Computed values

Formula  Space group  Case  lab value  Theory  Remark  v_t (polycrystal) [km/s]  Elastic Debye temperature θ_D [K]
orthorhombic WMoN2 (tungsten molybdenum nitride)  Amm2  -  -  PET-OMAD-S (machine-learned potential)  -  3.053  474.0
CSi2O6  C2  -  -  PBEsol  -  4.598  692.5
orthorhombic HgCu2SiTe4  Ama2  -  -  PET-OMat-S+D3(BJ) (machine-learned potential)  -  1.710  189.4
tetragonal intermetallic MoRh  P4/mmm  -  -  PBEsol  -  3.720  508.5
tetragonal Al2SbAs  P-4m2  -  -  PBE  -  2.934  324.6
tetragonal KMnAs (potassium manganese arsenide)  P4/nmm  -  -  r²SCAN  -  2.348  265.4
monoclinic intermetallic HfVMo2  P2/m  -  -  r²SCAN  -  2.301  304.6
triclinic ZnAg2SiSe4  P1  -  -  MACE-MPA-0+D3(BJ) (machine-learned potential)  -  1.465  172.0
Cu3PS4  P21  -  -  PET-OMAD-S (machine-learned potential)  -  2.300  298.4
TaNbVN3  P-6m2  P-6m2 order with 14% unlike pairs  -  PET-OMat-S (machine-learned potential)  -  4.630  702.2
orthorhombic PbGe2SiO8  Cmmm  -  -  PBEsol  -  3.925  603.1
monoclinic TiHfS2Se2  C2  -  -  PBEsol  -  1.298  142.3
monoclinic Mg4GeSnO8  P2/m  -  -  PBEsol  -  4.380  661.3
monoclinic magnesium metasilicate  C2/m  -  MgSiO3 (bridgmanite, Pnma): transverse speed of sound 6.69 km/s; MgSiO3 (enstatite, Pbca): Debye temperature 719 K  PBE  -  4.905  741.3
R8 silicon  -  -  Si (Fd-3m): transverse speed of sound 5.35 km/s (298 K, isotropic average from elastic moduli), Debye temperature 630 K  modified Tersoff (force field)  doubtful: it relaxed to a cell whose proportions differ from the given one's by over 8%  3.427  440.2
monoclinic Al2In4B2Sb3As5  Pm  -  -  PET-OMAD-S+D3(BJ) (machine-learned potential)  -  2.286  264.0
rutile hafnium oxide  -  -  HfO2 (P21/c): Debye temperature 484 K (polycrystal, from elastic constants, from sonic-resonance elastic moduli)  PBE  -  3.373  480.2
CdHgZn2S4  Cm  -  -  PBEsol  -  2.074  247.4
rhombohedral intermetallic AuAg  R-3m  -  -  PBE  -  1.335  172.1
monoclinic intermetallic TaW2Mo  C2/m  C2/m order with 67% unlike pairs  -  PET-OMat-S (machine-learned potential)  -  2.488  326.1
CsRbNaScF6  P4/nmm  -  -  PET-MAD-S 1.6 (machine-learned potential)  -  2.416  314.9
orthorhombic silver telluride  Cmce  -  Ag2Te (α, monoclinic, P21/c): Debye temperature 150 K (80 K)  PBEsol  -  1.165  139.1
orthorhombic In4PAs3  Amm2  -  -  r²SCAN  -  2.376  260.4
monoclinic H2CdGeO4  Pm  -  -  PBEsol  -  3.237  519.5
rhombohedral B5P3N2  R3m  -  -  GFN1-xTB (tight binding)  -  7.029  1091
orthorhombic SnSi2C3  Imm2  -  -  PBEsol  -  5.415  778.6
tetragonal GaAl2P3 (gallium aluminum phosphide)  I-4m2  -  -  PBEsol  -  4.034  489.2
orthorhombic copper indium diselenide  Amm2  -  CuInSe2 (chalcopyrite, I-42d): Debye temperature 221.9 K; CuInSe2 (diamond-like, I-42d): transverse speed of sound 2.1 km/s (literature experiment)  MACE-MPA-0 (machine-learned potential)  -  1.639  186.7
orthorhombic Al4PAs3  Pmm2  -  -  PBE  -  3.549  413.6
orthorhombic Ga2ZnS2Se2  Cmm2  -  -  LDA  -  2.605  311.9
monoclinic SnSi5C2Ge4  Cm  -  -  GFN1-xTB (tight binding)  -  3.277  408.2
orthorhombic AgLiS (silver lithium sulfide)  Cmcm  -  -  PBEsol  -  1.333  168.8